Crystal  Space group  Case  Method  Calculated VBM–CBM gap [eV]  experiment
Rb3KBr4F4  Amm2  -  HSE06  3.58  -
InAl3Ga2N6  Cm  ε_biax = +1.5% in the (001) plane  HSE06  3.50  -
LiGaS2 (lithium thiogallate)  I-42d  -  HISS+SOC  4.86  LiGaS2 (Pna21): band gap 4.15 eV
K4TlF5  I4  -  HISS  6.10  -
Mg2AuIn  P4/mmm  -  LDA  0.00  -
SrAg3Si2  P6/mmm  -  r2SCAN  0.00  -
TaVNi6  Cmmm  -  SCAN  0.00  -
La2SeF2Cl2  R-3m  uniaxial strain ε = -1.2% along [1-100]  HSE06+D3(BJ)  3.61  -
CaSnN2  I-42d  -  PBEsol  1.28  CaSnN2 (R-3m): band gap 2.3 eV (UV-vis diffuse reflectance)
AgMg2GaS4  I-42m  -  HSE06  3.29  -
β-tungsten diphosphide  -  under +6.75% shear between [010] and [100]  HSE06  0.00  unstrained WP2 (Cmc21): band gap 0 eV (a metal, no gap)
BaSrPdO2Se  I4/mmm  -  LAK  0.00  -
HgPO2I  P2_1/m  -  HSE06+D3  2.38  -
MgZnO2  Cmmm  -  revPBE0  4.53  Mg0.5Zn0.5O (alloy): band gap 4.5 eV (film)
r-BN  R3m  -  HSE06  5.38  optical gap 5.95 eV (3-layer polytype, 8 K, micro-photoluminescence)
Hf2ZrGeO8  C222  -  RS-DDH  6.43  -
CeCuGe  P63/mmc  -  PBEsol+SOC  0.00  -
AgAlTe2 (silver aluminum telluride)  P3m1  -  AM05  0.00  AgAlTe2 (I-42d): band gap 2.3 eV
Pb5S2Se2Te  R3m  uniaxial strain ε = -2% along [0001]  LDA  0.30  -
Nb2MoIn9  Fmmm  -  PBEsol  0.00  -
Co2AgAl  P3m1  uniaxial strain ε = +1% along [1-100]  r2SCAN  0.00  -
HfW2VC4  P4/mmm  -  r2SCAN  0.00  -
NbWS4  P2/m  -  HISS+SOC  0.00  -
Mg3ZnO4  P4/mmm  -  HSE06@PBE  4.59  -
Sc3S2  R-3m  under +4.5% shear between [11-20] and [0001]  HSE12  0.00  -
cubic aluminum arsenide  -  ε_biax = +1.5% in the (110) plane, all other strains zero  GW (G0W0@HSE06)  2.29  unstrained AlAs (F-43m): band gap 2.16 eV
ruarsite (RuAsS)  -  -  HSE06  1.65  optical gap 1.2 eV (arsenopyrite type, 298 K, approximate, diffuse reflectance)
TaNb3  Cmcm  at the lattice parameters of TaW3  r2SCAN  0.00  -
GaSbSeTe2  C2/m  -  HSE12s  0.36  -
Sn4Ge7Si  P3m1  -3% biaxial strain in the (0001) plane, other dimensions held  HSE06  0.00  -
CdPbN2  I-42d  -  HSE06  0.00  -
Zn2GaPN4  I-4  +2% biaxial strain in the (001) plane  M06-SX  4.10  -